PBEsol run on HfTiN₂ (hafnium titanium nitride) in P4/mmm, (110) face, thickness t = 10.9 Å finished: work function = 2.49 eV
AM05 run on Ta₂AsP in P6̄m2, (112̄0) face, thickness t = 5.0 Å finished: work function = 4.31 eV
PBE+D3(BJ) run on 1T-Nb₂CS₂ in P3̄m1, isolated sheet, number of layers: 1 finished: work function = 5.59 eV
PBEsol run on PdPTe in Cm, (010) face, thickness t = 5.4 Å finished: work function = 4.66 eV
r2SCAN run on ScNb2VB4 in Amm2, (010) surface, 5.0 Å film finished: work function = 3.84 eV
vdW-DF-C09 run on gamma''-NbNi₃ in I4/mmm, (100) face, thickness t = 7.2 Å finished: work function = 4.33 eV
WC run on InGaSeTe, substitutional Ge on the Ga site in a sheet, 1 out of 9 (remark: doubtful) finished: work function = 4.42 eV
PBE run on FeCoNi2B2 in Fmm2, (110) surface, 5.4 Å film finished: work function = 4.57 eV
AM05 run on MoNiSi in F-43m, (110) surface, 9.9 Å film finished: work function = 4.45 eV
PBEsol run on wilkmanite (Ni3Se4) in C2/m, (001) surface, 10.5 Å film finished: work function = 5.18 eV
r2SCAN run on ThAg₂ intermetallic in P6/mmm, (112̄0) face, thickness t = 9.6 Å finished: work function = 3.75 eV
r2SCAN+rVV10 run on NiAgAl2 in R-3m, (11-20) surface, 7.0 Å film finished: work function = 4.54 eV
RPBE run on IrNiSi2 in Pmm2, (110) surface, 4.5 Å film finished: work function = 4.80 eV
PBE run on rock-salt SnSe in Fm-3m, (110) surface, 14.9 Å film finished: work function = 3.89 eV [lab value: SnSe (Pnma): work function = 3.9 eV]
LDA run on gray antimony (Sb), (112̄0) face, thickness t = 17.5 Å finished: work function = 4.63 eV [lab value: Sb (R-3m): work function = 4.55 eV (polycrystal, preferred literature value)]
PBE run on CoFe intermetallic in P6̄m2, (112̄0) face, thickness t = 7.5 Å finished: work function = 4.09 eV
rev-vdW-DF2 run on Hf₃SSe₃Te₂ in Cm, isolated sheet, number of layers: 1 finished: work function = 5.01 eV
LDA run on L21 Co₂MnSi, (110) face, thickness t = 3.9 Å finished: work function = 4.98 eV
PBEsol run on pyrite PdSe₂, (100) face, thickness t = 6.2 Å finished: work function = 5.04 eV [lab value: PdSe2 (puckered pentagonal layered, Pbca): work function = 4.88 eV (film, 20 layers, Kelvin probe force microscopy)]
LDA run on hcp Ag in P63/mmc, (0001) surface, 9.4 Å film finished: work function = 4.86 eV [lab value: Ag (fcc, Fm-3m): work function = 4.31 eV (thermal work function)]
PBEsol run on L10 MnGa in P4/mmm, (110) face, thickness t = 15.3 Å finished: work function = 4.46 eV
PBEsol run on PtPdSi2 in Pmc21, (010) surface, 6.0 Å film finished: work function = 4.94 eV
PBE run on W in Im3̄m, (311) face, thickness t = 4.8 Å finished: work function = 4.29 eV [lab value: work function = 4.5 eV (bcc, single crystal, (311) face, probe-hole field emission microscopy)]
PBE run on Mg₂ZnSi₂ (magnesium zinc silicide) in P2/c, (001) face, thickness t = 10.0 Å finished: work function = 3.31 eV
PBEsol run on Hf₂GaSi (hafnium gallium silicide) in Pmn2₁, (100) face, thickness t = 5.6 Å finished: work function = 4.24 eV
PBEsol run on ScPdZn intermetallic in Cmcm, (100) face, thickness t = 6.4 Å finished: work function = 4.00 eV
PBE run on CdIn₃ intermetallic in P6₃/mmc, (0001) face, thickness t = 13.5 Å finished: work function = 3.81 eV
PBEsol run on Ni₃Fe intermetallic in I4/mmm, (100) face, thickness t = 5.2 Å finished: work function = 4.85 eV
PBE run on NbB, (001) film, about 8 Å thick, with Mo for the outermost Nb finished: work function = 4.05 eV
r2SCAN run on Ag₂CuSn intermetallic in Pm, (010) face, thickness t = 11.5 Å finished: work function = 4.50 eV
PBE run on ZrN, (10-10) film, about 8 Å thick finished: work function = 3.91 eV
LDA run on NbS₂ (niobium sulfide), neutral Nb vacancy in a sheet, supercell size: 36 atoms finished: work function = 5.70 eV